Computed values

Compound; Space group; System; Theory; Result; experiment
Ag2Cu3NiSn2; Amm2, No. 38; +1% biaxial strain in the (001) plane; DFT (PBEsol); volume 15 Å³ per atom; -
ScAlN2; P4/mmm, No. 123; at 3 GPa; DFT (PBE); calculated band gap 0.7 eV; -
GdCrB3C; Pbam; -; PBE+U; net magnetic moment 0.0 μB per atom; -
WMoSeSTe2; P3m1, No. 156; +0.8% uniaxial strain along [11-20]; rev-vdW-DF2; "lattice constant a 3.385 Å; lattice constant c 13.29 Å; density 8.092 g/cm³; mean distance to the nearest neighbour 2.572 Å; shortest distance from Mo to its first shell of neighbours 2.440 Å; longest distance from Mo to its first shell of neighbours 2.730 Å"; -
Sn2SbPCl2; -; sheet; PBEsol+D3(BJ); calculated smallest direct gap 0.777 eV; -
GaN; P63/mmc, No. 194; at 1.5 GPa; DFT-LDA; hole mass (harmonic mean over directions) 1.502 m_e; GaN (wurtzite, P63mc) at ambient pressure: hole mass = 0.8 m_e (approximate)
BaAu2; P6/mmm, No. 191; -; PET-MAD-S 1.6 (machine-learned potential); formation energy -0.8 eV per atom; -
Pb2HfSnO6; I4mm, No. 107; -; DFT (PBEsol); volume 14 Å³ per atom; -
NiZn; R-3m, No. 166; -; LAK; formation energy -0.1 eV per atom; -
ahrensite (Fe2SiO4); -; +1.5% biaxial strain in the (001) plane; DFT (PBE); "density of states within about 0.4 eV of the Fermi level 0.438 states/eV per atom; spin polarisation near the Fermi level -99.90 %; largest spin moment on one atom 3.586 μB; energy relative to the unstrained cell 3.828 meV/atom; mean in-plane stress, positive in tension 4.119 GPa"; unstrained Fe2SiO4 (Pnma): ordered moment = 4.41 μB (single crystal, for Fe, single-crystal neutron diffraction)
InGa3Te4; P3m1; on the lattice of InGa3Se4; PBE+D3(BJ); "mean distance to the nearest neighbour 2.536 Å; mean distance from the Te site to its 3 nearest neighbours 2.629 Å"; -
WReS2Se2; P-6m2, No. 187; -; DFT (r2SCAN); net magnetic moment 0.1 μB per atom; -